| Formula | Space group | Case | Theory | Remark | Result | expt. |
|---|---|---|---|---|---|---|
| Pd7Co | Fm-3m | - | MACE-MPA-0 (machine-learned potential) | - | atomic volume 15 Å³ per atom | - |
| Ba<sub>2</sub>ScAuO<sub>6</sub> | Fm-3m | lattice parameters set to Ba<sub>2</sub>YAuO<sub>6</sub> values | HISS | - | calculated energy gap 3.4 eV | - |
| cubic potassium tantalum oxide | - | uniaxial strain ∥ [001]: +2.4% | DFT (PBEsol) | - | atomic volume 13 Å³ per atom | unstrained KTaO3 (Pm-3m): volume = 12.69 Å³/atom (298 K, diffraction) |
| Sc2CrN3 | I4/mmm | - | r2SCAN+rVV10 | not the ground state | magnetic moment 0.5 Bohr magnetons per atom | - |
| CrMo<sub>2</sub>Ir<sub>6</sub>Zn<sub>3</sub> | Cmmm | - | DFT (PBEsol) | - | atomic volume 14 Å³ per atom | - |
| Hf<sub>2</sub>PdAu<sub>3</sub> | P4mm | - | HISS | - | calculated energy gap 0.0 eV | - |
| ordered Rb<sub>0.5</sub>K<sub>0.5</sub>SbF<sub>4</sub> | C2 | - | BEEF-vdW | - | conduction-band effective mass 1.62 mₑ | - |
| LaAu<sub>2</sub>ZnGa | I-4m2 | lattice parameters set to SrAu<sub>2</sub>ZnGa values | optB86b-vdW | - | density of states within about 0.2 eV of the Fermi energy 0.662 states/eV per atom | - |
| TiSiCSn | R3m | - | DFT (PBEsol) | without LO-TO splitting | highest phonon wavenumber at q = 0 (without LO–TO splitting) 859 cm⁻¹ | - |
| Ba<sub>2</sub>ScSbO<sub>6</sub> | Fm-3m | (001)-plane biaxial strain: +1.5% | DFT (r2SCAN) | - | theoretical density 6.293 g/cm^3; mean nearest-neighbour distance 2.195 Å; shortest center-to-vertex distance in the O coordination polyhedron 1.988 Å; largest O–ligand distance in the first coordination shell 2.154 Å; strain perpendicular to the (001) plane -0.923 % | unstrained Ba2ScSbO6 (tetragonal): density = 6.54 g/cm³ |
| TaIrGe | F-43m | - | DFT (r2SCAN) | - | lattice parameter a 5.984 Å; theoretical density 13.82 g/cm^3; mean nearest-neighbour distance 2.591 Å; shortest center-to-vertex distance in the Ge coordination polyhedron 2.591 Å; largest Ge–ligand distance in the first coordination shell 2.591 Å | a = 5.966 Å (cubic half-Heusler (LiAlSi-type), powder XRD) |
| ordered In<sub>0.5</sub>Ga<sub>0.25</sub>Al<sub>0.25</sub>P | Pm | under uniaxial strain of -3% in the [010] direction, other dimensions fixed | DD-PBE0 | - | calculated energy gap 1.6 eV | unstrained In0.5Ga0.25Al0.25P (alloy, F-43m): band gap = 2.25 eV (disordered alloy, at direct-indirect crossover composition) |
| MgVN2 | R-3m | - | DFT (r2SCAN) | - | density of states within about 0.2 eV of the Fermi energy 0.604 states/eV per atom; mean magnitude of the group velocity on the Fermi surface 2.895 10⁵ m/s; direction-averaged Drude plasma frequency 4.430 eV; unscreened plasma energy in the basal plane 5.228 eV; Drude plasma energy ħω_p along the c axis 2.051 eV; orientation-averaged ρλ product 8.609 10⁻¹⁶ Ω m² | - |
| NaCaClBr<sub>2</sub> | Cmcm | - | hybrid DFT (HSE06) | - | atomic volume 28 Å³ per atom | - |
| Cr<sub>3</sub>Ru | Immm | - | DFT (PBEsol) | - | atomic volume 12 Å³ per atom | - |
| TiTa<sub>2</sub>VC<sub>2</sub> | Pm | - | PET-OMAD-S (machine-learned potential) | - | B<sub>0</sub> 204 GPa | - |